Simulation summary

- BaLaAu₁₀ [Pmmm, no. 47]: DFT-PBEsol density 14.58 g/cc, average nearest-neighbor distance 2.820 Å, a-axis lattice constant 4.728 Å, b 6.846 Å, c-axis lattice parameter 7.905 Å, average Au-site bond length (first coordination sphere) 3.020 Å
- AuIn₈Sb [C222, no. 21]: DFT-PBE density 7.455 g/cc, average nearest-neighbor distance 2.916 Å, a-axis lattice constant 6.943 Å, b 12.01 Å, c-axis lattice parameter 6.608 Å, average distance from the In site to its 6 nearest neighbors 3.157 Å
- WAl₂ [Fm3̄m, no. 225]: DFT-PBE density 6.939 g/cc, average nearest-neighbor distance 2.644 Å, a-axis lattice constant 6.106 Å, average distance from the W site to its 8 nearest neighbors 2.644 Å
- Zr₄S₃Se₄Te [Cm, no. 8]: r2SCAN+D3(BJ) density 4.967 g/cc, average nearest-neighbor distance 2.632 Å, a-axis lattice constant 26.70 Å, b 3.670 Å, c-axis lattice parameter 6.354 Å, angle β between the conventional lattice vectors a and c 103.7 deg
- 1T-niobium(IV) sulfide: rVV10 density 4.378 g/cc, average nearest-neighbor distance 2.505 Å, a-axis lattice constant 3.409 Å, c-axis lattice parameter 5.917 Å, average distance from the Nb site to its 6 nearest neighbors 2.505 Å; vs measured: NbS2 (P-3m1): a = 3.42, c = 5.938 Å (film, 293 K, synchrotron powder XRD); NbS2 (rhombohedral, R3m): density 4.4 g/cm³ (298 K)
- GeSi₄C₅ [I4̄m2, no. 119]: DFT-PBE density 3.759 g/cc, average nearest-neighbor distance 1.908 Å, a-axis lattice constant 3.129 Å, c-axis lattice parameter 22.11 Å, average distance from the Ge site to its 4 nearest neighbors 1.969 Å
- TaSi₅C₅Sn [Cm, no. 8]: DFT-PBEsol density 5.457 g/cc, average nearest-neighbor distance 1.922 Å, a-axis lattice constant 14.67 Å, b 3.113 Å, c-axis lattice parameter 7.692 Å, angle β between the conventional lattice vectors a and c 120.0 deg
- Sn₃TeSe₅ [P31m, no. 157]: DFT-PBEsol density 6.045 g/cc, average nearest-neighbor distance 2.731 Å, a-axis lattice constant 6.705 Å, c-axis lattice parameter 6.199 Å, average distance from the Sn site to its 6 nearest neighbors 2.759 Å
- Ti₄TaC₅ [R3̄m, no. 166]: DFT-PBE density 6.896 g/cc, average nearest-neighbor distance 2.176 Å, a-axis lattice constant 3.093 Å, c-axis lattice parameter 37.72 Å, average distance from the Ta site to its 6 nearest neighbors 2.205 Å
- ZrMoSiGe [P4/mmm, no. 123]: DFT-PBEsol density 7.476 g/cc, average nearest-neighbor distance 2.669 Å, a-axis lattice constant 4.445 Å, c-axis lattice parameter 6.473 Å, average distance from the Mo site to its 12 nearest neighbors 2.788 Å
- InBAsSb [Pmm2, no. 25]: DFT-PBEsol density 5.930 g/cc, average nearest-neighbor distance 2.278 Å, a-axis lattice constant 3.367 Å, b 4.020 Å, c-axis lattice parameter 6.667 Å, average distance from the B site to its 4 nearest neighbors 2.206 Å
- Pb₂STe [Pm, no. 6]: DFT-PBEsol density 7.716 g/cc, average nearest-neighbor distance 2.881 Å, a-axis lattice constant 4.479 Å, b 4.360 Å, c-axis lattice parameter 6.326 Å, angle β between the conventional lattice vectors a and c 90.71 deg
- AlBNP [P3m1, no. 156]: DFT-PBE density 2.953 g/cc, average nearest-neighbor distance 1.777 Å, a-axis lattice constant 3.175 Å, c-axis lattice parameter 5.333 Å, average distance from the Al site to its 3 nearest neighbors 1.917 Å
- Ta₃V₃C₂N [P3, no. 143]: DFT-r2SCAN density 11.08 g/cc, average nearest-neighbor distance 2.065 Å, a-axis lattice constant 5.188 Å, c-axis lattice parameter 4.716 Å, average distance from the V site to its 3 nearest neighbors 2.028 Å
- Ti2PtZn [P4/mmm]: DFT-PBEsol density 9.769 g/cc, average nearest-neighbor distance 2.703 Å, a-axis lattice constant 3.212 Å, c-axis lattice parameter 5.867 Å, average distance from the Pt site to its 14 nearest neighbors 2.883 Å
- ZrNbO₄ [Pmc2₁, no. 26]: DFT-PBE density 5.929 g/cc, average nearest-neighbor distance 2.089 Å, a-axis lattice constant 3.330 Å, b 5.399 Å, c-axis lattice parameter 7.732 Å, average distance from the Nb site to its 7 nearest neighbors 2.130 Å
- Ti₂TaC₂N [I4mm, no. 107]: DFT-PBEsol density 8.600 g/cc, average nearest-neighbor distance 2.116 Å, a-axis lattice constant 3.063 Å, c-axis lattice parameter 12.95 Å, average distance from the Ta site to its 6 nearest neighbors 2.171 Å
- GeGa₂Sb₂Te₇ [P3m1, no. 156]: rev-vdW-DF2 density 6.369 g/cc, average nearest-neighbor distance 2.922 Å, a-axis lattice constant 4.193 Å, c-axis lattice parameter 23.10 Å, average distance from the Ga site to its 6 nearest neighbors 2.920 Å
- Pt₂GeSi [Pmm2, no. 25]: DFT-PBE density 11.72 g/cc, average nearest-neighbor distance 2.530 Å, a-axis lattice constant 2.754 Å, b 3.816 Å, c-axis lattice parameter 6.616 Å, average distance from the Pt site to its 8 nearest neighbors 2.643 Å
- AlGaO₃ [R3c, no. 161]: DFT-PBEsol density 5.272 g/cc, average nearest-neighbor distance 1.885 Å, a-axis lattice constant 4.890 Å, c-axis lattice parameter 13.20 Å, average distance from the Ga site to its 6 nearest neighbors 2.005 Å
- Ti₂ZrO₆ [Immm, no. 71]: DFT-PBE density 5.206 g/cc, average nearest-neighbor distance 2.088 Å, a-axis lattice constant 3.531 Å, b 4.936 Å, c-axis lattice parameter 10.36 Å, average distance from the Ti site to its 8 nearest neighbors 2.116 Å; vs measured: Ti2ZrO6 (srilankite, Pbcn): density 4.77 g/cm³
- SbSe₂F [P4₂/mmc, no. 131]: DFT-PBEsol density 3.865 g/cc, average nearest-neighbor distance 2.510 Å, a-axis lattice constant 4.942 Å, c-axis lattice parameter 10.51 Å, average distance from the Se site to its 2 nearest neighbors 2.549 Å
- WZrS₄ [P6̄m2, no. 187]: PBE+D3(BJ) density 5.786 g/cc, average nearest-neighbor distance 2.484 Å, a-axis lattice constant 3.329 Å, c-axis lattice parameter 12.06 Å, average distance from the Zr site to its 6 nearest neighbors 2.521 Å
- Sr₂InNbO₆ [P4/mmm, no. 123]: DFT-r2SCAN density 5.782 g/cc, average nearest-neighbor distance 2.148 Å, a-axis lattice constant 4.082 Å, c-axis lattice parameter 8.254 Å, average distance from the In site to its 6 nearest neighbors 2.096 Å